DFT results

compound	space group	case	theory	remark	result	observed
InGaNSb	R3m	ε_biax = +1.6% in the (10-10) plane	SevenNet-l3i5 (machine-learned potential)	-	volume 22.8 Å³/atom	-
LiHgP	F-43m	ε_biax = +2% in the (111) plane	r²SCAN+D3(BJ)	-	volume 19.1 Å³/atom	-
Pb2SnTiO6	R3m	-	LDA	-	hole mass (harmonic mean over directions) 0.734 m_e	-
SnCd4S4Se	R3m	-	LDA	-	density of states within about 0.2 eV of the Fermi level 0.119 states/eV per atom	-
ZrTi2N3	P-3m1	ε_biax = +1.5% in the (0001) plane	PET-MAD-S 1.6 (machine-learned potential)	-	volume 10.6 Å³/atom	-
InGaO3	Cm	+1.2% biaxial strain in the (001) plane	PET-OMat-S+D3(BJ) (machine-learned potential)	-	energy relative to the unstrained cell 2.097 meV/atom; mean in-plane stress, positive in tension 2.127 GPa	-
ScIn3O6	Cm	using the ScGa3O6 cell parameters	TPSS	-	mean electron effective mass 0.24 m_e	-
SbAlNP	R3m	using the GaAlNP cell parameters	PBEsol	-	mean distance to the nearest neighbour 2.116 Å; mean distance from the Sb site to its first shell of neighbours 2.235 Å	-
face-centered cubic Pb	-	-	WC	-	volume 30.8 Å³/atom	volume 30.33 Å³/atom (diffraction)
GeSiN2O	Cm	-	PBE	-	shortest distance from Ge to its first shell of neighbours 1.790 Å; longest distance from Ge to its first shell of neighbours 1.861 Å	-
Sr2Au3Sb3O8	R32	-	PBE	-	density of states within about 0.4 eV of the Fermi level 0.362 states/eV per atom	-
EuMnO2	R-3m	-1% biaxial strain in the (0001) plane	PBE	not the ground state	mean Fermi velocity 1.421 10⁵ m/s; largest spin moment on one atom 6.471 μB; energy relative to the unstrained cell 1.732 meV/atom; mean in-plane stress, positive in tension -1.980 GPa	-
CuPt-ordered In0.5Ga0.5As	-	ε_biax = -1.5% in the (0001) plane	PBE	-	volume 26.1 Å³/atom	-
AcN	P6_3mc	-	PBEsol	without LO-TO splitting	highest zone-center phonon frequency 382 cm-1	-
WMoN2	Cc	+1% biaxial strain in the (010) plane	PBEsol	-	density of states within about 0.4 eV of the Fermi level 0.402 states/eV per atom; energy relative to the unstrained cell 4.442 meV/atom; mean in-plane stress, positive in tension 7.276 GPa	-
Ag3As	P6_3cm	(0001) in-plane biaxial strain of +4.5%, no out-of-plane cell relaxation	PBEsol	-	calculated band gap 0.00 eV	-